Calculated properties

Formula; Symmetry; Functional; Remark; Result; observed
monoclinic NaCoTiO4; P2_1/m, #11; r2SCAN; -; formation energy -2.32 eV/atom; -
tetragonal AlF3; P4_2/mnm, #136; PBEsol; -; magnetic moment 0.00 μB/atom; -
rhombohedral SrHgO2; R-3, #148; r2SCAN; -; volume 18.7 Å³/atom; SrHgO2 (P3221): volume = 20.14 Å³/atom (diffraction)
hexagonal Sc2OS; P6_3/mmc, #194; PBE; -; calculated band gap 0.00 eV; -
Pr3S3I2Cl; P-3; PBE; 4f moments left out; magnetic moment 0.00 μB/atom; -
tetragonal NaLi3Pt2Bi2; P-4m2, #115; r2SCAN; -; magnetic moment 0.00 μB/atom; -
monoclinic BiVO4; Cc, #9; PBE; -; formation energy -1.87 eV/atom; -
Ba2BrF3; P-3m1; r²SCAN+rVV10; -; volume 21.5 Å³/atom; -